{"formula": "KMgPCl6", "sg": "P312", "case": "biaxially strained by +1.2% in the (10-10) plane", "xc": "DFT (PBEsol)", "lowest optical-branch frequency at the BZ center (negative for an imaginary mode) [1/cm]": 56.46, "average high-frequency dielectric constant": 3.229, "long-wavelength refractive index n_∞ averaged over polarisation directions": 1.797}
{"formula": "Au2SbTe", "sg": "Cm", "xc": "HSEsol", "electronic DOS in a window of about ±0.4 eV centered on the Fermi energy [states/eV per atom]": 0.352}
{"formula": "ScSnIO6", "sg": "P312", "case": "+2.4% biaxial strain in the (0001) plane, other dimensions held", "xc": "DFT (r2SCAN)", "remark": "without LO-TO splitting", "top zone-centre optical mode [1/cm]": 635}
{"formula": "half-Heusler VCoGe", "xc": "optB86b-vdW", "formation energy [eV per atom]": -0.41}
{"formula": "W5TaN6", "sg": "P3m1", "xc": "DFT (PBEsol)", "volumetric mass density [g cm⁻³]": 13.96, "⟨d_NN⟩ [angstrom]": 1.977, "unit-cell edge length a [angstrom]": 2.924, "cell length c [angstrom]": 19.03, "average distance from the Ta site to its 4 nearest neighbors [angstrom]": 2.056}
{"formula": "La3ScS4", "sg": "Pm-3m", "xc": "DFT (PBEsol)", "longitudinal wave speed c_L in a polycrystal [km s⁻¹]": 5.247, "transverse elastic wave velocity in the polycrystal [km s⁻¹]": 2.796, "Θ_D (elastic) [K]": 326.7}
{"formula": "Ta2Co", "sg": "I4/mcm", "lab value": "volume 15.49 Å³/atom (diffraction)", "xc": "EAM (force field)", "average volume per atom [Å³ per atom]": 15.7}
{"formula": "SrScInO4", "sg": "Cmc21", "xc": "SevenNet-l3i5 (machine-learned potential)", "polycrystalline shear modulus in the Voigt-Reuss-Hill approximation [GPa]": 61.06, "polycrystalline Young's modulus (Hill) [GPa]": 157.2, "max. Γ phonon freq. (computed cell) [1/cm]": 604.3, "energy of mixing ΔE_mix (reference states: SrSc2O4 and SrIn2O4, both in space group Cmcm) [meV per atom]": 13.78, "Poisson's ratio (Voigt–Reuss–Hill average)": 0.287, "longitudinal wave speed c_L in a polycrystal [km s⁻¹]": 6.100}
{"formula": "B5N2PAs2", "sg": "R3m", "xc": "HSEsol", "remark": "doubtful", "calculated energy gap [eV]": 0.38}
{"formula": "scandium vanadate", "sg": "Cmcm", "xc": "DFT (r2SCAN)", "average electron effective mass [m₀]": 1.15}
{"formula": "Li2TlI3", "sg": "P-4m2", "xc": "hybrid DFT (HSE06)", "calculated energy gap [eV]": 3.72}
{"formula": "α-mercury sulfide", "case": "biaxially strained by -1.6% in the (11-20) plane", "xc": "PBEsol+D3", "strain energy [meV per atom]": 3.861, "average in-plane stress (tensile positive) [GPa]": -1.938}
{"formula": "BaSrCaFeSe6", "sg": "F-43m", "xc": "DFT-LDA", "electronic DOS in a window of about ±0.2 eV centered on the Fermi energy [states/eV per atom]": 0.867, "DOS spin polarization near E_F [%]": -42.15, "maximum site-projected spin moment [Bohr magnetons]": 1.932}
{"formula": "YInSc2Ga2N6", "sg": "Cm", "xc": "DFT (r2SCAN)", "lowest optical-branch frequency at the BZ center (negative for an imaginary mode) [1/cm]": 81.53, "average high-frequency dielectric constant": 7.474, "long-wavelength refractive index n_∞ averaged over polarisation directions": 2.734}
{"formula": "Ag2MgGeTe4", "sg": "I-4", "xc": "DFT (PBEsol)", "lowest optical-branch frequency at the BZ center (negative for an imaginary mode) [1/cm]": 26.02}
{"formula": "Hg5S4Se", "sg": "I-4", "xc": "HLE17", "calculated minimum direct energy gap [eV]": 0.244}
{"formula": "TlGeSbI6", "sg": "P312", "xc": "PET-OMat-S (machine-learned potential)", "bulk modulus K [GPa]": 12}
{"formula": "CaMg5Se6", "sg": "C2/m", "case": "at 8 GPa", "xc": "DFT (r2SCAN)", "ε_s": 12.4}
{"formula": "LaCo2SiAs", "sg": "I4mm", "xc": "PET-OMat-S (machine-learned potential)", "elastic modulus C44 [GPa]": 83.66, "Poisson's ratio (Voigt–Reuss–Hill average)": 0.255, "longitudinal wave speed c_L in a polycrystal [km s⁻¹]": 5.205, "transverse elastic wave velocity in the polycrystal [km s⁻¹]": 2.986, "Θ_D (elastic) [K]": 386.6}
{"formula": "KH2I", "sg": "Pmmn", "xc": "PBEsol+D3(BJ)", "hole effective mass m_h* harmonically averaged over directions [m₀]": 1.361}
{"formula": "LuInSe2", "sg": "R3m", "case": "biaxially strained by +0.5% in the (0001) plane", "xc": "hybrid DFT (HSE06)", "strain along the (0001) plane normal [%]": -0.287}
{"formula": "Sc2Mn2Ni3Ru", "sg": "Fmmm", "xc": "DFT (r2SCAN)", "volumetric mass density [g cm⁻³]": 6.970, "⟨d_NN⟩ [angstrom]": 2.627, "unit-cell edge length a [angstrom]": 6.414, "lattice parameter b [angstrom]": 8.325, "cell length c [angstrom]": 8.512, "average distance from the Ru site to its 12 nearest neighbors [angstrom]": 2.756}
{"formula": "LiCuGa2Se2S2", "sg": "C2", "case": "biaxially strained by -1.2% in the (010) plane", "xc": "hybrid DFT (HSE06)", "calculated minimum direct energy gap [eV]": 2.549, "strain energy [meV per atom]": 1.328, "average in-plane stress (tensile positive) [GPa]": -0.862}
{"formula": "Sc2PdRh", "sg": "P4/mmm", "xc": "DFT (r2SCAN)", "electronic DOS in a window of about ±0.2 eV centered on the Fermi energy [states/eV per atom]": 0.504, "⟨v_F⟩ [10⁵ m/s]": 5.724, "direction-averaged Drude plasma frequency [eV]": 5.478, "Drude ħω_p (ab-plane component) [eV]": 4.738, "ħω_p,c [eV]": 6.717, "ρ_0λ averaged over transport directions [10⁻¹⁶ Ω m²]": 11.07}